PdRhO2 delafossite: theory against experiment

Resistivity at 300 K: calculated: DFT-r2SCAN 13.51 μΩ cm; DFT-PBEsol 10.14 μΩ cm | measured: 10 μΩ cm (in the basal plane, 300 K, ion-beam-patterned bar)
Highest zone-center phonon (calculated without LO-TO splitting): calculated: AM05 674.8 cm⁻¹; DFT-HSE06 710.4 cm⁻¹; PET-OMat-S (machine-learned potential) 640.7 cm⁻¹; DFT-r2SCAN 676.2 cm⁻¹; DFT-PBEsol 674 cm⁻¹ | measured: 664 cm⁻¹ (delafossite, A1g, highest of Raman-active modes only, Raman scattering)